Computed values

In3Ga3As5Sb (Pmm2), Zn_In defect (next to 4 As), substituted fraction x = 1/6
functional: r2SCAN meta-GGA
a-axis length: 4.176 Å
cell parameter along the b axis: 12.43 Å
unit-cell edge length c: 5.993 Å
mean dopant–neighbour distance over the 4 closest atoms: 2.474 Å
relative change in mean atomic volume: -2.264 %

GeCu2O4 (Fddd), Pd substituting for Cu, 1 in 8
functional: HSE06 hybrid DFT
remark: doubtful: it includes the strain energy of another functional's geometry
substitutional energy: 0.78 eV

B2 VRu, Cr_V defect, 25% Cr substitution
functional: DFT (PBEsol)
a-axis length: 2.968 Å
mean dopant–neighbour distance over the 8 closest atoms: 2.571 Å
relative change in mean atomic volume: -0.216 %

Hf2CN (I41/amd), O substituting for N, 1 in 8
functional: r2SCAN meta-GGA
a-axis length: 4.577 Å
unit-cell edge length c: 9.214 Å
mean dopant–neighbour distance over the 6 closest atoms: 2.362 Å
relative change in mean atomic volume: 0.122 %

Nb2TeSeS2 (Pm)
functional: rev-vdW-DF2
DOS within ~0.4 eV of E_F: 0.748 states/eV per atom

Sc4CP2 (Pbam), (010)-oriented surface, film 5.2 angstroms in thickness
functional: DFT (PBEsol)
γ_surf: 1.83 J/m²

Rb2SrCaAs2 (P-4m2)
functional: DD-PBE0
calculated largest gap near E_F: 2.016 eV
calculated energy of the lowest unoccupied state relative to the highest occupied state: 2.016 eV

USb2O6 (C2/m), 2D sheet, 2-layer slab
functional: HSE06+D3(BJ)
calculated smallest valence-to-conduction band gap at the same k-point: 3.123 eV

W4SnS10 (Cm), 2D sheet, layer number N = 1
functional: r²SCAN+D3(BJ)
ionisation energy: 5.70 eV

PbBiO2F (P21/m)
functional: r²SCAN+rVV10
calculated smallest valence-to-conduction band gap at the same k-point: 2.739 eV

Mg8Ga2SnPb (I4/mmm)
functional: DFT (PBEsol)
compression modulus: 43 GPa

HfGeO4 (I41/amd), In_Ge defect, substituted fraction x = 1/8
functional: r2SCAN meta-GGA
a-axis length: 6.680 Å
unit-cell edge length c: 6.359 Å
mean dopant–neighbour distance over the 4 closest atoms: 1.982 Å
relative change in mean atomic volume: 1.907 %

ZrNbB2 (Amm2)
functional: r²SCAN+D3(BJ)-ATM
DOS within ~0.4 eV of E_F: 0.377 states/eV per atom

Ba6PN2 (C2/m), (010)-oriented surface, film 6.2 angstroms in thickness
functional: DFT (PBEsol)
γ_surf: 0.36 J/m²

Mg2RuCoSb2 (C2/c), Al_Co defect, substituted fraction x = 1/4
functional: r2SCAN meta-GGA
substitutional energy: 0.09 eV

chalcopyrite ZnSiAs2 (I-42d)
functional: r²SCAN+SOC
calculated largest gap near E_F: 1.370 eV
calculated energy of the lowest unoccupied state relative to the highest occupied state: 1.370 eV
lab value: band gap = 1.7 eV

Ru3IrCu2Al6 (P4/mmm), neutral Ru vacancy (14-fold site), 48-atom cell
functional: DFT (PBEsol)
DOS within ~0.4 eV of E_F: 0.449 states/eV per atom

Nb2Pt2S7Br (Cm), near configuration
functional: HSE06+D3(BJ)
remark: doubtful: the average over energy may be far from the value at the Fermi level itself, and can even change the other way
DOS within ~0.4 eV of E_F: 0.256 states/eV per atom

Ni5Ge3 (P63/mcm), Sb_Ge defect, substituted fraction x = 1/12
functional: PET-MAD-S 1.6 (machine-learned potential)
substitutional energy: 1.01 eV

FeZrAs2 (P4/nmm), neutral As_Fe defect, 32-atom cell, μ_i = μ_i(pure element)
functional: PET-OMat-S (machine-learned potential)
defect formation enthalpy ΔH_f: 2.49 eV

ordered Ba0.25Sr0.75S (P4/mmm), (110)-oriented surface, film 9.1 angstroms in thickness
functional: PBEsol+D3(BJ)
calculated smallest valence-to-conduction band gap at the same k-point: 2.372 eV

KBiSTe (R3m), (11-20)-oriented surface, film 8.6 angstroms in thickness
functional: r²SCAN+D3(BJ)+SOC
remark: doubtful: it includes the strain energy of another functional's geometry
γ_surf: 0.37 J/m²

CaY4Rh5 (P4/mmm), (110)-oriented surface, film 4.8 angstroms in thickness
functional: HSE12s
calculated E_gap: 0.00 eV

GeSi11C2 (Cm), B substituting for C (site 1 of 2), 1 in 6
functional: DFT-LDA
DOS within ~0.4 eV of E_F: 0.099 states/eV per atom